* fcc Ni: DFT-r2SCAN elastic constant C12 171.2 GPa, elastic constant C44 143.5 GPa, maximum spin magnetic moment on a single atom 0.712 μ_B, VRH Poisson's ratio 0.289, longitudinal acoustic velocity (polycrystalline average) 6.220 km s⁻¹, S-wave velocity of the polycrystalline material 3.389 km s⁻¹ [expt.: C12 = 147.3 GPa (fcc), C44 = 122 GPa (fcc, single crystal), ordered moment = 0.6 μB (fcc, for Ni, 0 K, neutron diffraction), Poisson's ratio = 0.31 (fcc), longitudinal speed of sound = 5.6 km/s (approximate), transverse speed of sound = 3 km/s (isotropic)]
* SnGe2O6 in C2/c, -0.5% biaxial strain in the (001) plane: PET-MAD-S 1.6 (machine-learned potential) (remark: without LO-TO splitting) highest optical phonon frequency at Γ 959 cm-1
* B20 RuSi: DFT-HSE06 (remark: doubtful: the step to a band edge, which was taken from another method's bands, may not hold here) computed band gap Eg 0.59 eV [expt.: band gap = 0.26 eV (electrical transport)]
* ZnTiCS in R3m: DFT-PBE compression modulus 62 GPa